Computed values

Crystal & Symmetry & System & Functional & Remark & Result & observed \\
\hline
tetragonal NbRuRhAl & #119 & - & HSE06 & - & cell volume per atom 14.5 A^3/atom & - \\
rhombohedral RbTlO & #160 & - & MACE-MPA-0 (machine-learned potential) & - & frequency of the lowest Γ-point optical mode (negative values denote imaginary frequencies) 56.73 cm⁻¹ & - \\
rhombohedral IrCu5 & #155 & - & optB88-vdW & - & D(E) averaged from about 0.2 eV below to about 0.2 eV above E_F 0.443 states/eV per atom & - \\
Cd3Hg3S2Se4 & P1 & - & Stillinger-Weber (force field) & - & incompressibility 56 GPa & - \\
trigonal TiTa2SiC4 & #156 & - & vdW-DF-C09 & - & computed VBM–CBM gap 0.00 eV & - \\
orthorhombic Na3PS4 & #31 & lattice fixed to that of Ag3PS4 & HSEsol & - & computed VBM–CBM gap 3.58 eV & unstrained Na3PS4 (P-421c): band gap 4.05 eV (powder, UV-vis diffuse reflectance) \\
monoclinic Ra3Sr3S5O & #8 & - & r2SCAN & - & average electronic part of the relative permittivity 4.318; direction-averaged n(0) 2.078 & - \\
orthorhombic Tl2O2ClI & #25 & (001) plane strained biaxially by +2.4% & HSE06+D3(BJ) & - & computed min. direct gap 0.886 eV; strain energy 9.337 meV/atom; ⟨σ_∥⟩ (tension positive) 2.825 GPa & - \\
tetragonal ZnIn2Se4 & #111 & - & PBEsol & - & elastic modulus C13 30.67 GPa; elastic modulus C33 53.57 GPa; elastic modulus C44 29.23 GPa; Poisson's ratio from the Hill-averaged bulk and shear moduli 0.276; polycrystalline longitudinal elastic wave velocity v_l 3.461 km s⁻¹; polycrystalline transverse sound velocity 1.925 km s⁻¹ & - \\
Cd3GeN & Pm-3m & - & HSE06 & doubtful: it includes the strain energy of another functional's geometry & ΔE_f 0.60 eV/atom & - \\
tetragonal Hf8Al3Pb & #89 & - & HSE06 & - & ΔE_f -0.28 eV/atom & - \\
NaLiO & Cmmm & - & HISS & - & computed VBM–CBM gap 3.89 eV & - \\
rhombohedral Al6Sn5 & #167 & - & r2SCAN & - & conduction-band effective mass 0.19 m₀ & - \\
Ga2TeSe & P-6m2 & +1.2% uniaxial strain along [11-20] & DD-r²SCANH+SOC & - & computed min. direct gap 1.032 eV & GaTe0.5Se0.5 (alloy, monoclinic, C2/m): band gap 1.8 eV (nanostructure, photoluminescence) \\
CuNbO3 & C2/m & -1% biaxial strain in the (001) plane & r2SCAN & without LO-TO splitting & highest phonon wavenumber at q = 0 (without LO–TO splitting) 885 cm⁻¹ & - \\
monoclinic SnO2 & #12 & - & SOGGA11 & - & average electronic part of the relative permittivity 3.486; direction-averaged n(0) 1.867 & SnO2 (rutile, P42/mnm): electronic permittivity 4; SnO2 (tetragonal, P42/mnm): refractive index 1.996 (at 589 nm) \\
trigonal Cs2ZrCl6 & #164 & - & HSE06 & without LO-TO splitting & highest phonon wavenumber at q = 0 (without LO–TO splitting) 320 cm⁻¹ & - \\
trigonal Ge2BO3Br & #150 & - & PBEsol & - & incompressibility 46 GPa & - \\
monoclinic Ru2Ti2CN & #6 & - & r²SCAN+D3(BJ) & - & D(E) averaged from about 0.2 eV below to about 0.2 eV above E_F 0.612 states/eV per atom & - \\
orthorhombic VPt3 & #69 & - & TM & - & cell volume per atom 14.5 A^3/atom & VPt3 (Pm-3m): volume 14.59 Å³/atom (diffraction) \\
orthorhombic ordered W0.5Mo0.5Rh & #25 & - & TM & - & cell volume per atom 14.6 A^3/atom & - \\
orthorhombic ZnSiSO2 & #26 & at a pressure of 4 GPa & rVV10 & - & cell volume per atom 12.2 A^3/atom & - \\
orthorhombic MgCd2Zn2S5 & #44 & +1% biaxial strain parallel to (001), zero out-of-plane strain & TM & - & computed min. direct gap 1.736 eV & - \\
monoclinic NaAl2S3I & #8 & (001) plane strained biaxially by -0.75% & r²SCAN+rVV10 & - & cell volume per atom 25.7 A^3/atom & - \\